With vdW-DF2, we obtain for WNb2C3 in P-3m1 (-2% biaxial strain in the (0001) plane) a DOS near E_F (about ±0.2 eV) of 0.422 states/eV per atom.
Calculations on Ta2N in R-3m with WC yield a DOS near E_F (about ±0.2 eV) of 0.585 states/eV per atom and a Fermi velocity averaged over the Fermi surface of 4.328 10⁵ m/s.
Calculations on L12 Fe3Pt in Pm-3m with r²SCAN yield a magnetization M of 2.34 μB/atom. As measured, it has a saturation moment per atom of 2.15 μB.
With PBEsol, we obtain for AuCrTe2 in P-3m1 a volumetric mass density of 9.221 g cm⁻³, a mean nearest-neighbor separation of 2.798 angstrom, an a-axis length of 4.271 angstrom, a c lattice constant of 5.748 angstrom and a ⟨d⟩ from the Au site to its 8 NNs of 2.925 angstrom.
Calculations on Ag2ZnSnS4 in I-42m (+1.5% biaxial strain in the (110) plane, other dimensions held) with PBE yield a theoretical E_g of 0.18 eV.
With PBE+D3(BJ), we obtain for Al2SeS in P-6m2 (-1.6% biaxial strain in the (0001) plane) a minimum optical phonon frequency ω_min at the Γ point (imaginary modes negative) of 25.36 cm^-1.
Calculations on Sr2MoCrO6 in P4/mmm (-1% biaxial strain in the (001) plane) with LDA (remark: not the ground state) yield a magnetization M of 0.19 μB/atom.
Calculations on B1 LiH (-2.4% biaxial strain in the (111) plane) with PBE yield an E_strain of 3.223 meV atom⁻¹ and an average in-plane stress (σ_xx + σ_yy)/2 (tensile > 0) of -2.787 GPa.